r2SCAN meta-GGA run on TiSiN2O (P21, no. 4) (remark: doubtful) finished: hole effective mass (harmonic mean over directions) = 2.858 m_0
DFT-LDA run on RuGe (Pm-3m) (remark: without LO-TO splitting) finished: maximum zone-center phonon frequency (no LO-TO splitting) = 169 cm-1
GW (G0W0 from PBE) run on wurtzite GaAs (P63mc), -2.25% uniaxial strain along [11-20], other dimensions held finished: theoretical smallest valence-to-conduction band gap at the same k-point = 1.423 eV [observed: unstrained GaAs (F-43m): band gap 1.43 eV (bulk)]
DFT-LDA run on defect chalcopyrite CdIn2Te4, uniaxially strained by +0.8% along [001] finished: m_e* = 0.08 m_0 [observed: unstrained CdIn2Te4 (I-4): electron mass 0.15 m_e (approximate, thermoelectric power)]
DFT (PBEsol) run on Sc5Al2N7 (C2/m, no. 12), -1% isotropic strain within the (001) plane finished: volume per atom = 10 Å³ per atom
DFT (PBEsol) run on CuReO4 (Fd-3m, no. 227) finished: volume per atom = 13 Å³ per atom
DFT (PBE) run on WN (F-43m, no. 216) (remark: doubtful: it includes the strain energy of another functional's geometry) finished: structural energy difference relative to the P63mc form = 404.0 meV/atom
DFT (PBEsol) run on MgCeRu2O6 (R32, no. 155), pressurized to 2 GPa finished: volume per atom = 11 Å³ per atom
MACE-MPA-0 (machine-learned potential) run on AuIn3 (Immm, no. 71) finished: volume per atom = 25 Å³ per atom
DFT (PBEsol) run on BaSrZrTiO6 (Pmm2), -2.4% uniaxial strain along [001] finished: longest O bond length in the first coordination shell = 2.063 Å, average transverse strain = 0.655 %
MACE-MPA-0 (machine-learned potential) run on CoPdSi2 (P21), +1% biaxial strain in the (001) plane, other dimensions held finished: energy relative to the unstrained structure = 2.957 meV/atom, average in-plane stress (σ_xx + σ_yy)/2 (tensile > 0) = 3.631 GPa
LAK run on LiScF4 (R-3m, no. 166), +1.5% [0001]/[1-100] shear strain (remark: doubtful) finished: m_e* = 7.39 m_0
vdW-DF-cx run on cubic Laves phase LaAl2 (Fd-3m, no. 227) finished: volume per atom = 22 Å³ per atom
GW (G0W0 from PBE) run on monoclinic H2CdO2, uniaxially strained by +2% along [100] finished: theoretical energy band gap = 3.2 eV [observed: H2CdO2 (P-3m1): band gap 4.45 eV (nanostructure, 40 nm, optical absorption)]
PET-OMat-S (machine-learned potential) run on ilmenite-type MnNiO3, +0.8% isotropic strain within the (0001) plane finished: energy relative to the unstrained structure = 1.255 meV/atom, average in-plane stress (σ_xx + σ_yy)/2 (tensile > 0) = 2.512 GPa
Tersoff (force field) run on GeSi7 (R3m, no. 160), -2.25% isotropic strain within the (0001) plane finished: energy relative to the unstrained structure = 13.96 meV/atom, average in-plane stress (σ_xx + σ_yy)/2 (tensile > 0) = -4.998 GPa
r2SCAN meta-GGA run on ThFe2 (Fd-3m, no. 227), magnetic moments reversed on every other (001) plane finished: DOS near E_F (about ±0.2 eV) = 1.227 states/eV per atom, largest atomic spin magnetic moment = 1.885 μB
vdW-DF-cx run on PtTe (R-3m, no. 166) finished: DOS near E_F (about ±0.2 eV) = 0.515 states/eV per atom, Fermi velocity averaged over the Fermi surface = 7.455 10⁵ m/s
AM05 run on YSc4GaN6 (Cm, no. 8) finished: theoretical smallest valence-to-conduction band gap at the same k-point = 0.421 eV
DFT (PBE) run on Ba2ZrTiO6 (P4mm, no. 99), -1% isotropic strain within the (001) plane finished: m_e* = 0.65 m_0
PET-OMat-S (machine-learned potential) run on SnGe3O8 (P2, no. 3), uniaxially strained by +2% along [001] finished: energy relative to the unstrained structure = 3.490 meV/atom, axial stress under uniaxial loading (tensile positive) = 5.459 GPa
WC run on AgCuPtSn (F-43m, no. 216) finished: heat of formation = -0.1 eV atom⁻¹
DFT (PBE) run on W2SSe3, sheet finished: theoretical energy band gap = 1.6 eV
DFT (PBE) run on alpha-quartz SiO2, -1% isotropic strain within the (0001) plane finished: energy relative to the unstrained structure = 0.720 meV/atom, average in-plane stress (σ_xx + σ_yy)/2 (tensile > 0) = -0.899 GPa
DFT (PBE) run on Sc5InN6 (P2/m), +2% uniaxial strain along [010] finished: m_e* = 0.30 m_0
DFT (PBE) run on Ti4Ni7Ge6 (Im-3m, no. 229) (remark: doubtful) finished: DOS near E_F (about ±0.4 eV) = 0.858 states/eV per atom, spin polarization near E_F = -2.38 %
DFT (PBE) run on Mn2Fe3PtNi4 (P4mm, no. 99) finished: volume per atom = 12 Å³ per atom
RPBE run on TiAl (P4/nmm, no. 129), uniaxially strained by +3% along [110] finished: volume per atom = 17 Å³ per atom
revTPSS run on Ni (Fm-3m, no. 225) finished: net spin moment = 0.7 μB/atom [observed: saturation moment per atom 0.604 μB (fcc)]
PET-OMat-S (machine-learned potential) run on magnesite (MgCO3) (R-3c, no. 167) finished: volume per atom = 10 Å³ per atom [observed: volume 9.32 Å³/atom (diffraction)]
DFT (PBEsol) run on Ti4AlC2Sn (P-6m2, no. 187) finished: density ρ = 5.321 g/cm3, average nearest-neighbour interatomic distance = 2.305 Å, lattice constant a = 3.090 Å, unit-cell edge length c = 13.63 Å, mean bond length between the Sn site and its 12 nearest neighbours = 3.012 Å
EAM (force field) run on CoPd (R-3m, no. 166) finished: volume per atom = 13 Å³ per atom